{"formula": "MnFe2Ni", "sg": "P4/mmm", "case": "-1% uniaxial strain along [001]", "xc": "LDA", "remark": "doubtful", "lattice constant a [Å]": 2.416, "lattice constant c [Å]": 6.826, "density [g/cm³]": 9.394, "mean distance to the nearest neighbour [Å]": 2.394, "shortest distance from Mn to its first shell of neighbours [Å]": 2.387, "longest distance from Mn to its first shell of neighbours [Å]": 2.416}
{"formula": "La3V5SnO14", "sg": "C2", "xc": "PBE+U", "lattice constant a [Å]": 14.76, "lattice constant b [Å]": 8.146, "lattice constant c [Å]": 5.409, "β of the conventional cell [°]": 92.50}
{"formula": "Sr2AlTaS6", "sg": "C2/m", "xc": "GGA-PBEsol", "lattice constant a [Å]": 11.51, "lattice constant b [Å]": 6.639, "lattice constant c [Å]": 6.798, "density [g/cm³]": 4.546, "mean distance to the nearest neighbour [Å]": 2.495, "β of the conventional cell [°]": 125.9}
{"formula": "AgPtRu2", "sg": "#156", "xc": "r²SCAN", "lattice constant a [Å]": 2.747, "lattice constant c [Å]": 27.29, "density [g/cm³]": 14.11, "mean distance to the nearest neighbour [Å]": 2.668, "shortest distance from Ag to its first shell of neighbours [Å]": 2.747, "longest distance from Ag to its first shell of neighbours [Å]": 2.916}
{"formula": "SnSiO4", "sg": "#31", "case": "-0.5% biaxial strain in the (001) plane", "xc": "GGA-PBE", "lattice constant a [Å]": 2.971, "lattice constant b [Å]": 9.139, "lattice constant c [Å]": 4.498, "density [g/cm³]": 5.732, "mean distance to the nearest neighbour [Å]": 1.873, "shortest distance from O to its first shell of neighbours [Å]": 1.785}
{"formula": "VNbO4", "sg": "Cmmm", "case": "-1.6% biaxial strain in the (001) plane", "xc": "GGA-PBEsol", "lattice constant a [Å]": 6.464, "lattice constant b [Å]": 6.554, "lattice constant c [Å]": 3.003, "density [g/cm³]": 5.425, "mean distance to the nearest neighbour [Å]": 1.959, "shortest distance from Nb to its first shell of neighbours [Å]": 1.971}
{"formula": "Zn4Hg4S3Te5", "sg": "#156", "case": "+3.6% uniaxial strain along [1-100]", "xc": "GGA-PBEsol", "lattice constant a [Å]": 4.357, "lattice constant c [Å]": 28.05, "density [g/cm³]": 6.649, "mean distance to the nearest neighbour [Å]": 2.554, "shortest distance from Hg to its first shell of neighbours [Å]": 2.519, "longest distance from Hg to its first shell of neighbours [Å]": 2.805}
{"formula": "Sc4AlN5", "sg": "R-3m", "xc": "GGA-PBE", "lattice constant a [Å]": 3.142, "lattice constant c [Å]": 38.32, "density [g/cm³]": 4.209, "mean distance to the nearest neighbour [Å]": 2.209, "shortest distance from Al to its first shell of neighbours [Å]": 2.138, "longest distance from Al to its first shell of neighbours [Å]": 2.138}
{"formula": "Rb2VFeF8", "sg": "P2/c", "xc": "PBE+U", "lattice constant a [Å]": 7.757, "lattice constant b [Å]": 6.470, "lattice constant c [Å]": 10.96, "β of the conventional cell [°]": 134.9}
{"formula": "Cu4Au3", "sg": "#44", "xc": "GGA-PBEsol", "lattice constant a [Å]": 2.770, "lattice constant b [Å]": 3.474, "lattice constant c [Å]": 20.14, "density [g/cm³]": 14.49, "mean distance to the nearest neighbour [Å]": 2.580, "shortest distance from Cu to its first shell of neighbours [Å]": 2.465}
{"formula": "GeSiO4", "sg": "#4", "case": "-1.6% biaxial strain in the (001) plane", "xc": "GGA-PBEsol", "lattice constant a [Å]": 4.920, "lattice constant b [Å]": 4.957, "lattice constant c [Å]": 7.047, "density [g/cm³]": 3.183, "mean distance to the nearest neighbour [Å]": 1.666, "shortest distance from Ge to its first shell of neighbours [Å]": 1.743}
{"formula": "Ni3W2Si Laves phase", "case": "-1% uniaxial strain along [0001]", "xc": "GGA-PBE", "lattice constant a [Å]": 4.764, "lattice constant c [Å]": 7.470, "density [g/cm³]": 12.94, "mean distance to the nearest neighbour [Å]": 2.458, "shortest distance from Si to its first shell of neighbours [Å]": 2.332, "longest distance from Si to its first shell of neighbours [Å]": 2.332}
{"formula": "lanthanum scandium oxide", "sg": "#12", "case": "at 12 GPa", "xc": "GGA-PBE", "lattice constant a [Å]": 12.81, "lattice constant b [Å]": 3.697, "lattice constant c [Å]": 6.232, "density [g/cm³]": 5.857, "mean distance to the nearest neighbour [Å]": 2.144, "shortest distance from O to its first shell of neighbours [Å]": 1.955, "experimental value": "LaScO3 (perovskite, Pnma) at ambient pressure: density = 5.786 g/cm³ (from unit-cell volume)"}
{"formula": "MoWP2I2", "sg": "#26", "case": "-4.5% biaxial strain in the (010) plane", "xc": "r²SCAN+D3(BJ)", "lattice constant a [Å]": 3.279, "lattice constant b [Å]": 12.91, "lattice constant c [Å]": 5.903, "density [g/cm³]": 7.913, "mean distance to the nearest neighbour [Å]": 2.520, "shortest distance from P to its first shell of neighbours [Å]": 2.400}
{"formula": "θ-aluminum(III) oxide", "sg": "#12", "case": "+2% uniaxial strain along [001]", "xc": "GGA-PBEsol", "lattice constant a [Å]": 11.68, "lattice constant b [Å]": 2.921, "lattice constant c [Å]": 5.750, "density [g/cm³]": 3.570, "mean distance to the nearest neighbour [Å]": 1.795, "shortest distance from O to its first shell of neighbours [Å]": 1.763, "experimental value": "Al2O3 (C2/m): a = 11.795, b = 2.91, c = 5.621 Å (powder, diffraction structure refinement, on the paper's own axes); unstrained Al2O3 (θ, C2/m): density = 3.56 g/cm³ (293 K)"}
{"formula": "NiIrRuSi6", "sg": "#107", "case": "at 4.5 GPa", "xc": "r²SCAN", "lattice constant a [Å]": 3.839, "lattice constant c [Å]": 17.14, "density [g/cm³]": 6.843, "mean distance to the nearest neighbour [Å]": 2.367, "mean distance from the Ir site to its 8 nearest neighbours [Å]": 2.436}
{"formula": "NbTaP2", "sg": "#25", "case": "-3% biaxial strain in the (001) plane", "xc": "GGA-PBEsol", "lattice constant a [Å]": 3.216, "lattice constant b [Å]": 3.217, "lattice constant c [Å]": 11.64, "density [g/cm³]": 9.257, "mean distance to the nearest neighbour [Å]": 2.484, "shortest distance from P to its first shell of neighbours [Å]": 2.481}
{"formula": "InSbSeTe2", "case": "ultrathin sheet", "xc": "GGA-PBE", "lattice constant a [Å]": 4.197, "lattice constant b [Å]": 7.355, "mean distance to the nearest neighbour [Å]": 2.882, "height between the outermost atoms [Å]": 6.933}
{"formula": "Ge5SiN8", "sg": "#82", "case": "+1% biaxial strain in the (001) plane", "xc": "GGA-PBEsol", "lattice constant a [Å]": 6.867, "lattice constant c [Å]": 6.663, "density [g/cm³]": 5.319, "mean distance to the nearest neighbour [Å]": 1.818, "shortest distance from Si to its first shell of neighbours [Å]": 1.764, "longest distance from Si to its first shell of neighbours [Å]": 1.764}
{"formula": "TaSiC2", "sg": "R3m", "xc": "GGA-PBE", "lattice constant a [Å]": 3.210, "lattice constant c [Å]": 16.68, "density [g/cm³]": 7.796, "mean distance to the nearest neighbour [Å]": 1.969}
{"formula": "AlGa3B2N6", "sg": "#8", "case": "at 2.5 GPa", "xc": "r²SCAN+D3(BJ)", "lattice constant a [Å]": 14.33, "lattice constant b [Å]": 2.863, "lattice constant c [Å]": 9.509, "density [g/cm³]": 4.188, "mean distance to the nearest neighbour [Å]": 1.652, "shortest distance from N to its first shell of neighbours [Å]": 1.386}
{"formula": "WMg", "sg": "#65", "case": "-2% biaxial strain in the (010) plane", "xc": "GGA-PBEsol", "lattice constant a [Å]": 3.288, "lattice constant b [Å]": 4.274, "lattice constant c [Å]": 4.604, "density [g/cm³]": 10.69, "mean distance to the nearest neighbour [Å]": 2.696, "shortest distance from Mg to its first shell of neighbours [Å]": 2.696}
{"formula": "SnMo3S4Se4", "sg": "#25", "case": "-0.75% biaxial strain in the (010) plane", "xc": "PBE+D3(BJ)", "lattice constant a [Å]": 3.219, "lattice constant b [Å]": 12.43, "lattice constant c [Å]": 5.916, "density [g/cm³]": 5.969, "mean distance to the nearest neighbour [Å]": 2.468, "shortest distance from Se to its first shell of neighbours [Å]": 2.532}
{"formula": "Bi2TlRbO4", "sg": "#5", "case": "+1% uniaxial strain along [100]", "xc": "GGA-PBE", "lattice constant a [Å]": 7.897, "density [g/cm³]": 6.795, "mean distance to the nearest neighbour [Å]": 2.276, "shortest distance from O to its first shell of neighbours [Å]": 2.113, "mean transverse strain [%]": -0.490}
{"formula": "ZnCdSiO4", "sg": "#74", "xc": "GGA-PBEsol", "lattice constant a [Å]": 5.846, "lattice constant b [Å]": 5.929, "lattice constant c [Å]": 8.869, "density [g/cm³]": 5.831, "mean distance to the nearest neighbour [Å]": 1.890}
{"formula": "GaInY2O6", "sg": "#187", "xc": "GGA-PBEsol", "lattice constant a [Å]": 3.590, "lattice constant c [Å]": 11.81, "density [g/cm³]": 5.776, "mean distance to the nearest neighbour [Å]": 2.059}
{"formula": "Co2Ru2TiTa", "sg": "#44", "case": "-1.5% biaxial strain in the (010) plane", "xc": "r²SCAN", "lattice constant a [Å]": 4.697, "lattice constant b [Å]": 5.055, "lattice constant c [Å]": 6.814, "density [g/cm³]": 11.27, "mean distance to the nearest neighbour [Å]": 2.505, "shortest distance from Ru to its first shell of neighbours [Å]": 2.411}
{"formula": "TiNbGeSi3", "sg": "C2", "case": "-0.5% uniaxial strain along [100]", "xc": "GGA-PBEsol", "lattice constant a [Å]": 4.800, "lattice constant b [Å]": 8.337, "lattice constant c [Å]": 4.943, "density [g/cm³]": 5.710, "mean distance to the nearest neighbour [Å]": 2.555, "shortest distance from Si to its first shell of neighbours [Å]": 2.538}
{"formula": "B2 ScAl", "sg": "Pm-3m", "case": "+3% biaxial strain in the (111) plane", "xc": "GGA-PBEsol", "lattice constant a [Å]": 3.408, "density [g/cm³]": 3.021, "mean distance to the nearest neighbour [Å]": 2.886, "shortest distance from Sc to its first shell of neighbours [Å]": 2.886, "longest distance from Sc to its first shell of neighbours [Å]": 2.973, "strain normal to the (111) plane [%]": -0.377, "experimental value": "unstrained ScAl (Pm-3m): a = 3.388 Å"}
{"formula": "Cs2ClBr", "sg": "#123", "case": "+3% biaxial strain in the (001) plane", "xc": "GGA-PBEsol", "lattice constant a [Å]": 6.054, "lattice constant c [Å]": 4.106, "density [g/cm³]": 4.206, "mean distance to the nearest neighbour [Å]": 3.658, "shortest distance from Cl to its first shell of neighbours [Å]": 3.658, "longest distance from Cl to its first shell of neighbours [Å]": 3.658}
{"formula": "Fe3MnZn2O8", "sg": "#12", "xc": "PBE+U", "lattice constant a [Å]": 10.38, "lattice constant b [Å]": 6.071, "lattice constant c [Å]": 6.104, "β of the conventional cell [°]": 125.9}
{"formula": "NbTaO5", "sg": "#71", "case": "at 3 GPa", "xc": "GGA-PBE", "lattice constant a [Å]": 3.841, "lattice constant b [Å]": 7.738, "lattice constant c [Å]": 13.09, "density [g/cm³]": 6.041, "mean distance to the nearest neighbour [Å]": 1.933, "shortest distance from O to its first shell of neighbours [Å]": 1.900}